lithium tetraselenophosphate (Li3PSe4) (Pmn2_1)
functional: r2SCAN meta-GGA
mean atomic volume: 23.2 Å³/atom

K2CaHfSe4 (P2/m)
functional: DFT (PBEsol)
mean atomic volume: 27.0 Å³/atom

fcc tantalum
functional: PET-MAD-S 1.6 (machine-learned potential)
mean atomic volume: 18.6 Å³/atom
experimental value: Ta (P-421m): volume 18.44 Å³/atom (295 K, diffraction)

LuBiC3N6 (R3), -1% biaxial strain in the (0001) plane
functional: HSE06 hybrid DFT
mean atomic volume: 16.2 Å³/atom

Mn-Ni compound MnNi6 (R-3m)
functional: r2SCAN meta-GGA
mean atomic volume: 11.0 Å³/atom

NbCoNO (P4/nmm)
functional: DFT-LDA
mean atomic volume: 9.0 Å³/atom

Hf-Nb-Pt compound Hf3Nb2Pt (Cmmm)
functional: r2SCAN meta-GGA
mean atomic volume: 19.0 Å³/atom

TaTi3C2Ge2 (Pmm2), +0.8% uniaxial strain along [001]
functional: PET-OMAD-S (machine-learned potential)
mean atomic volume: 14.0 Å³/atom